Calculations on Tl2Ga2S3Se (R3m, no. 160) with DFT (r2SCAN) yield a calculated smallest direct gap of 0.422 eV.

With HSEsol, we obtain for TaN (I41md) (+2.4% biaxial strain in the (001) plane) a calculated smallest direct gap of 1.146 eV.

With DFT (LDA), we obtain for magnesium thioaluminate (R-3m, no. 166) a calculated smallest direct gap of 1.946 eV. In experiments on MgAl2S4 (Pnma), the band gap is 4.14 eV (single crystal, 300 K, optical energy gap).

With rev-vdW-DF2, we obtain for As2Se3 (P-3m1) (at 2 GPa) a calculated smallest direct gap of 0.247 eV. In experiments on As2Se3 (phase not stated) at ambient pressure, the smallest direct gap is 2.2 eV (single crystal, optical absorption and photoconduction).

Calculations on β-tungsten(VI) oxide (Pbcn, no. 60) (+0.5% uniaxial strain along [100]) with hybrid DFT (HSE06) yield a calculated smallest direct gap of 2.794 eV, an energy relative to the unstrained cell of -0.052 meV/atom and a uniaxial stress, positive in tension of 0.156 GPa. Experimentally, unstrained WO3 (P21/c) has a smallest direct gap of 3.5 eV (direct optical gap, photoelectrochemical).

Calculations on NaNCO (R-3, no. 148) with hybrid DFT (HSE06) yield a calculated smallest direct gap of 6.395 eV.

Calculations on CdGa4P4Se (R3m, no. 160) with HISS yield a calculated smallest direct gap of 2.626 eV and a hole mass (harmonic mean over directions) of 0.263 m_e.

With HISS, we obtain for NaBHfO4 (I-4, no. 82) (on the lattice of NaBTiO4) a calculated smallest direct gap of 7.323 eV.